DFT results

| formula | space group | case | theory | remark | result | measured |
|---|---|---|---|---|---|---|
| alpha-MgPd$_{3}$ | - | - | SevenNet-l3i5 (machine-learned potential) | - | heat of formation -0.5 eV per atom | - |
| orthorhombic K$_{2}$TaNbO$_{6}$ | Amm2, no. 38 | ε$_{biax}$ = +1.5% in the (001) plane | GLLB-SC | - | computed minimum direct band gap 3.939 eV | - |
| CaCu5 | P6/mmm | - | PBEsol | - | density of states within about 0.2 eV of the Fermi energy 0.429 states/eV per atom | - |
| CaF2-type NiSi$_{2}$ | - | 3 GPa | PBE | - | lattice parameter a 5.408 Å; ρ 4.823 g cm⁻³; average nearest-neighbour interatomic distance 2.342 Å; minimum first-shell distance around Si 2.342 Å; distance from Si to its farthest first-shell neighbor 2.342 Å; ΔV/V -1.995 % | NiSi2 (C1, Fm-3m) at ambient pressure: density = 4.859 g/cm³ (X-ray); NiSi2 (fluorite, Fm-3m) at ambient pressure: a = 5.395 Å |
| FePt2Cu | Pmmm | - | CHGNet 0.3.0 (machine-learned potential) | - | V/N 14 A^3/atom | - |
| trigonal Si$_{2}$SeCTe$_{5}$ | P3m1, no. 156 | - | HSEsol | - | computed electronic band gap 0.0 eV | - |
| Ba3Al2Si2 | Immm | - | r2SCAN | - | V/N 32 A^3/atom | volume = 29.86 Å³/atom (diffraction) |
| ScGaN2 | P4/mmm | - | PBEsol | doubtful | VRH shear modulus G 139.2 GPa; polycrystalline Young's modulus (Hill) 341.1 GPa; elastic constant C$_{11}$ 425.4 GPa; elastic constant C$_{12}$ 73.15 GPa; elastic constant C$_{13}$ 131.7 GPa; elastic constant C$_{33}$ 336.4 GPa | - |